DFT results

Compound; Space group; observed; Functional; Volume per atom [Å³ per atom]
Dy2SiTe; R-3m, No. 166; -; GGA-PBEsol; 26.0
SrPd2As2; I4/mmm, No. 139; -; GGA-PBE; 20.4
sodium iron arsenide (NaFeAs); P4/nmm, No. 129; -; r²SCAN; 18.9
half-Heusler LiInSn; -; volume = 24.80 Å³/atom (diffraction); r²SCAN; 25.2
Y2ReIr3B4; C2, No. 5; -; GGA-PBE; 14.9
RbVF3; P63/mmc, No. 194; RbVF3 (Pm-3m): volume = 14.63 Å³/atom (diffraction); r2SCAN+U; 15.5
LiBiSe2; R-3m; -; r2SCAN+rVV10; 23.9
Ag2BiSbSe4; Imma; -; r2SCAN+rVV10; 24.0